Crystal  Space group  Case  Method  Remark  Result  measured
InBr (indium bromide)  Cmcm  -  LAK  -  E_f -0.93 eV atom⁻¹  formation enthalpy = -175.3 kJ/mol (298.15 K)
ZnAl2O4 spinel  Fd-3m  -  DFT-HSE06  -  unit-cell parameter a 8.081 Å  a = 8.091 Å (diffraction)
Cs2AgF4  Cmce  -  HSE06+D3  -  net magnetization 0.14 μB per atom  saturation moment per atom = 0.1286 μB (saturation magnetization)
NdScO3  Pnma  -  DFT-HSE06  -  isotropic shear modulus 89.6 GPa; polycrystalline elastic modulus E 229 GPa; polycrystalline Poisson's ratio ν 0.280; C11 294 GPa; C12 116 GPa; C13 127 GPa  -
LiNbO3-type LiTaO3  -  with r2SCAN cell and atomic positions  PBEsol+DMFT at 600 K, paramagnetic  -  calculated E_g 5.50 eV  band gap = 4.5 eV (UV absorption edge)
rutile MgF2  P42/mnm  with r2SCAN cell and atomic positions  DFT-HSE06  -  calculated E_g 9.47 eV  optical gap = 11.8 eV (single crystal)
Cs2SnI6 (cesium tin iodide)  Fm-3m  -  rVV10  without LO-TO splitting  highest Γ-point phonon frequency 144 cm-1  -
spinel CdCr2O4  Fd-3m  geometry optimized at the r²SCAN+rVV10 level  DFT-HSE06  on the structure from r²SCAN+rVV10, of the electrons alone, at long wavelengths  refraction index 2.11; n_max − n_min 0.000  -
zinc blende CuCl  -  -  r2SCAN0  of the electrons alone, at long wavelengths  refraction index 1.88; n_max − n_min 0.000  refractive index = 1.933 (zincblende, single crystal, at 671 nm)
ferroelectric LiNbO3  R3c  -  rev-vdW-DF2  -  C33 230 GPa; C44 59.3 GPa; C66 69.1 GPa  C33 = 245 GPa (single crystal, constant field), C44 = 60 GPa (single crystal, constant field), C66 = 75 GPa (single crystal, constant electric field)
NaNO2  Imm2  -  optB88-vdW, Reuss's bound, as under hydrostatic pressure  -  bulk modulus K 28 GPa  bulk modulus = 21.9 GPa (single crystal, X-ray diffraction in a diamond anvil cell)
Nb2CAs MAX phase  P63/mmc  -  HSE06+D3  -  volume per atom 13.6 Å3/atom  -
wurtzite ZnO  -  -  HSE06+D3  -  E_f -1.54 eV atom⁻¹  formation enthalpy = -83.2 kcal/mol (wurtzite)
tetragonal LaOCl  -  with r2SCAN cell and atomic positions  PBE0  -  calculated direct gap E_g^dir 6.44 eV  -
L21 Ni2TiSn  -  -  RPBE  -  net magnetization 0.00 μB per atom  -
diamond cubic Si  Fd-3m  -  DFT-r2SCAN  without LO-TO splitting  highest Γ-point phonon frequency 519 cm-1  highest zone-centre phonon = 520 cm⁻¹ (diamond cubic, single crystal, micro-Raman)
zinc blende GaP  F-43m  -  r2SCANh  -  C33 146 GPa; C44 75.0 GPa; C66 75.0 GPa  C44 = 70.33 GPa (single crystal, 300 K)
thortveitite-type Mn2P2O7  C2/m  -  HSEsol  of the electrons alone, at long wavelengths  refraction index 1.71; n_max − n_min 0.0252  refractive index = 1.695 (at 589 nm)
alpha-SrTa2O6  -  -  PBE+D3  -  volume per atom 13.2 Å3/atom  volume = 13.12 Å³/atom (diffraction)
tetragonal TlInSe2  I4/mcm  geometry optimized at the r²SCAN+rVV10 level  mTASK  -  calculated direct gap E_g^dir 1.91 eV  smallest direct gap = 1.36 eV (TlSe type, single crystal, forbidden direct transition fit, optical absorption)
TiAu2 intermetallic  I4/mmm  -  revPBE  -  volume per atom 17.5 Å3/atom  volume = 16.74 Å³/atom (diffraction)
α-V2O5  Pmmn  on the r2SCAN+rVV10 structure  LC-ωPBE  -  calculated direct gap E_g^dir 9.14 eV  smallest direct gap = 2.3 eV (powder, diffuse reflectance)
CsIO3  R3m  -  SCAN  -  E_f -1.08 eV atom⁻¹  CsIO3 (phase not stated): formation enthalpy = -526.3 kJ/mol (298 K)
Bi2CdS4 (bismuth cadmium sulfide)  C2/m  geometry optimized at the r²SCAN+rVV10 level  DFT-HSE06  -  calculated E_g 1.99 eV  -